Simulation summary

Ru₃CaSr₂O₉ [Cmmm] by PBEsol → density of states within about 0.4 eV of the Fermi level 0.613 states/eV per atom, spin polarisation near the Fermi level 1.92 %, largest spin moment on one atom 0.784 μB
orthorhombic tridymite (SiO₂) [C222₁], (001) in-plane biaxial strain of +1% by non-SCC DFTB (tight binding) → volume 14.2 Å³ per atom [measured: unstrained SiO2 (C2221): volume 15.08 Å³/atom (diffraction)]
Hf3Ti2N5 [C2/m], -1.5% biaxial strain in the (100) plane by r2SCAN → density of states within about 0.2 eV of the Fermi level 0.375 states/eV per atom
NiPd₅Te₆ [P3̄m1], uniaxial strain ∥ [0001]: -0.75% by MS2 → density of states within about 0.4 eV of the Fermi level 0.559 states/eV per atom
SnPdCuAg [F4̄3m], at the lattice parameters of AgCuNiSn by r2SCAN → density of states within about 0.2 eV of the Fermi level 0.275 states/eV per atom, mean Fermi velocity 11.98 10⁵ m/s
Al₃Cu₂ [P3̄m1] by PET-OMat-S (machine-learned potential) → volume 14.9 Å³ per atom
MoN2 [P63/mmc] by GW (G0W0@PBEsol) → theoretical smallest direct gap 1.683 eV
Nb6CN2 [P-31m], P-31m order with 33% unlike pairs by LAK → density of states within about 0.4 eV of the Fermi level 0.333 states/eV per atom
Sn₂CoAg₅ [Pmm2] by r2SCAN+rVV10 → theoretical band gap 0.00 eV
ordered ZnS₀.₅Te₀.₅ [R3m], uniaxial strain ∥ [0001]: +1.5% by PBEsol → lowest optical phonon at the zone centre (negative if imaginary) 44.10 cm⁻¹
Al₃PAs₂ [I4̄m2], uniaxial strain ∥ [100]: +0.75% by LDA → energy relative to the unstrained cell 0.411 meV/atom, uniaxial stress, positive in tension 0.854 GPa
B2 CoFe [Pm-3m] by PBE → density 8.308 g/cm³, mean distance to the nearest neighbour 2.461 Å, lattice constant a 2.841 Å, mean distance from the Fe site to its 8 nearest neighbours 2.461 Å [measured: density 8.23 g/cm³ (wairauite, calculated from X-ray cell), a = 2.857 Å (diffraction)]
Li3CoB3O7 [P-1] by PBE+U → largest spin moment on one atom 2.730 μB
GeVCO₅ [P3₁] by PBE+U → volume 10.5 Å³ per atom
Al₁₂P₆As₃BiSb₂ [P1] by PBE → volume 23.9 Å³ per atom
Pb2SeTe [R-3m] by r2SCAN → theoretical smallest direct gap 0.723 eV [measured: PbSe0.5Te0.5 (alloy, Fm-3m): band gap 0.3 eV (300 K, optical gap)]
ordered InP₀.₂₅As₀.₇₅ [Pmm2] by GFN1-xTB (tight binding) → bulk modulus 56 GPa
ZnGaInO₄ [R3m], (0001) in-plane biaxial strain of +0.75% by HSE03 → theoretical band gap 2.55 eV [measured: unstrained ZnGaInO4 (R-3m): band gap 3.27 eV (powder, optical gap)]
ordered Cd₀.₅Zn₀.₅Se₀.₅Te₀.₂₅S₀.₂₅ [P3] by PBEsol → energy of formation -0.56 eV per atom
RuPd2Ni3Si3 [Amm2], +3% biaxial strain in the (001) plane by revPBE → density of states within about 0.2 eV of the Fermi level 0.567 states/eV per atom, energy relative to the unstrained cell 17.18 meV/atom, mean in-plane stress, positive in tension 6.569 GPa
ordered In₀.₅Ga₀.₅P₀.₅Sb₀.₅ [R3m] by optB88-vdW → volume 28.6 Å³ per atom
ReVSe₂S₂, free-standing 2D crystal, uniaxially strained in-plane by +1%, normal to a shortest lattice vector by PBEsol (remark: doubtful) → ionization potential 5.41 eV
TiSiO₄ [Cc] by PBEsol → volume 20.6 Å³ per atom
Au₆Cs₄S₅ [P31m], uniaxial strain ∥ [112̄0]: -0.5% by PBEsol → energy relative to the unstrained cell 0.027 meV/atom, uniaxial stress, positive in tension -0.047 GPa
BaAu2PbO4 [C2/m], -1.5% biaxial strain in the (001) plane by PBE → lattice constant a 12.24 Å, lattice constant b 3.749 Å, lattice constant c 7.007 Å, density 8.364 g/cm³, mean distance to the nearest neighbour 2.101 Å, shortest distance from Ba to its first shell of neighbours 2.639 Å
ferroelectric NbLiO₃, +1.6% [0001] uniaxial strain, lateral dimensions fixed by PET-OMat-S+D3(BJ) (machine-learned potential) → energy relative to the unstrained cell 1.899 meV/atom, uniaxial stress, positive in tension 3.533 GPa
Pt₃ZnCaO₈ [R3m] by MACE-MPA-0 (machine-learned potential) → volume 12.9 Å³ per atom
ordered LiCa₂Zn₀.₅Cd₀.₅ [R3̄m] by PET-MAD-S 1.6 (machine-learned potential) → bulk modulus 26 GPa
Al₅B₂P₇ [R3m] by HSE06 → theoretical band gap 1.84 eV
HfCs₂Cl₃I₃ [R3m] by PBE → energy of formation -1.74 eV per atom
rock-salt PbTe [Fm3̄m] by revPBE → bulk modulus 35 GPa [measured: bulk modulus 41.3 GPa (cubic, from elastic constants)]
ordered Sn₀.₅Si₁.₅GeC [P3m1] by PET-OMat-S (machine-learned potential) → bulk modulus 94 GPa